Mg₇SeTe₆ (R3̄m), (0001) in-plane biaxial strain of -1.2% | PET-OMat-S+D3(BJ) (machine-learned potential) | V/N 24 Å3/atom
MgY₄ScRu₂ (R3̄m) | PET-OMat-S (machine-learned potential) | compression modulus 69 GPa
chalcopyrite copper gallium diselenide (I4̄2d), at p = 6 GPa | PBEsol | V/N 20 Å3/atom [observed: CuGaSe2 (I-42d) at ambient pressure: volume = 21.76 Å³/atom (293 K, diffraction)]
NaS (P63/mmc), started as NiAs type | PET-OMat-S (machine-learned potential) | total energy with respect to the P63/mmc structure 418.1 meV atom⁻¹
FeNi₂ (Fmmm) | PBEsol | V/N 11 Å3/atom
SnGe₃S₂Se₂, two-dimensional structure | MACE-MPA-0 (machine-learned potential) | E_f -0.3 eV atom⁻¹
SiO2 (P6222) | BKS (force field) (remark: doubtful) | total energy with respect to the Ama2 structure -71.81 meV atom⁻¹
KYZr₂O₆ (P4/mmm), fixed KLaZr₂O₆ cell | HSE06@PBE | calculated band-gap energy 4.6 eV
ZrSnSe₄ (I4̄), (110) in-plane biaxial strain of +3% | PBEsol | ΔE vs. the undeformed cell 4.476 meV atom⁻¹ | mean in-plane stress (negative in compression) 0.885 GPa
CsAlSiO₄ (Pna2₁), [010], [001] shear strain component = +3.6% | r2SCAN+D4 | calculated band-gap energy 5.4 eV
HfTi₃O₈ (Cmmm), (001) in-plane biaxial strain of -1% | SevenNet-l3i5 (machine-learned potential) | ΔE vs. the undeformed cell 2.312 meV atom⁻¹ | mean in-plane stress (negative in compression) -3.346 GPa
CuZn₃SbO₆ (R3̄c) | PBEsol | E_f -1.2 eV atom⁻¹
Li₂MnF₅ (C2/c), uniaxial ε_[010] = +2%, ε_⊥ = 0 | CHGNet 0.3.0 (machine-learned potential) (remark: not the ground state) | ΔE vs. the undeformed cell 0.916 meV atom⁻¹ | uniaxial stress (tension positive) 1.219 GPa
MgSO4 (Cmcm) | SCAN | calculated direct band gap 6.636 eV
hafnium germanate (P4̄m2) | MACE-MPA-0+D3(BJ) (machine-learned potential) (remark: without LO-TO splitting) | highest phonon wavenumber at q = 0 (without LO–TO splitting) 723 cm^-1
TiGeO₄ (Cmmm) | PBEsol0 | calculated band-gap energy 3.6 eV
SnSi₄Ge₅ (I4̄m2) | GFN1-xTB (tight binding) (remark: without LO-TO splitting) | highest phonon wavenumber at q = 0 (without LO–TO splitting) 344 cm^-1
Zr₃N₂O₃ (Cmc2₁), (001) in-plane biaxial strain of -2.25% | r2SCAN | hole effective mass (harmonic mean over directions) 1.628 m_0 | mean in-plane stress (negative in compression) -8.905 GPa
Ti₃MoSi₈ (C222), +1% (001) biaxial strain, out-of-plane dimension fixed | PBEsol | DOS within ~0.4 eV of E_F 0.323 states/eV per atom | ΔE vs. the undeformed cell 2.959 meV atom⁻¹ | mean in-plane stress (negative in compression) 3.724 GPa
BC8 silicon, at p = 4.5 GPa | SCC-DFTB (tight binding) | lowest ω_opt(Γ) (< 0 if imaginary) 165.3 cm^-1
ScInN2 (P-3m1) | PBE (remark: without LO-TO splitting) | highest phonon wavenumber at q = 0 (without LO–TO splitting) 607 cm^-1
Y5Ni19B6 (P6/mmm) | PBE | E_f -0.5 eV atom⁻¹
CdZnGa4O8 (F-43m) | PBE (remark: doubtful) | hole effective mass (harmonic mean over directions) 1.949 m_0
Ga₄AsP₃ (P4̄3m), +1.2% [110] uniaxial strain | GFN1-xTB (tight binding) | ΔE vs. the undeformed cell 0.953 meV atom⁻¹ | uniaxial stress (tension positive) 1.115 GPa
In₃Ga₂P₂As₃ (R3m), (0001) in-plane biaxial strain of -0.5% | HSE06 | calculated direct band gap 0.687 eV
CoNiSi₄ (P4/mmm) | GFN1-xTB (tight binding) (remark: without LO-TO splitting) | highest phonon wavenumber at q = 0 (without LO–TO splitting) 353 cm^-1
KMn₄F₁₃ (I4̄) | PBE+U | unit-cell edge length a 9.799 Å | c-axis length 4.857 Å
InAlN₂ (P3m1), fixed ScAlN₂ cell | MACE-MPA-0 (machine-learned potential) | elastic tensor component C44 38.06 GPa | Poisson's ratio (Voigt–Reuss–Hill average) 0.367 | longitudinal wave velocity of the polycrystalline aggregate 6.744 km/s | speed of sound (shear waves, polycrystal) 3.087 km/s | Debye temperature (elastic) 446.2 K
MnFeNi₆ (P4/mmm) | PBEsol | magnetic moment per atom 1.2 μB per atom
Cd₂HgZn₂S₅ (Cm) | PET-MAD-S 1.6 (machine-learned potential) | E_f -0.8 eV atom⁻¹
Ga₂AlAs₃ (Imm2), (001) in-plane biaxial strain of +2% | PBEsol+D3(BJ) | hole effective mass (harmonic mean over directions) 0.123 m_0 | ΔE vs. the undeformed cell 6.022 meV atom⁻¹ | mean in-plane stress (negative in compression) 2.114 GPa
Ca₃SnSe₄ (Pmmm) | PBEsol | E_f -1.6 eV atom⁻¹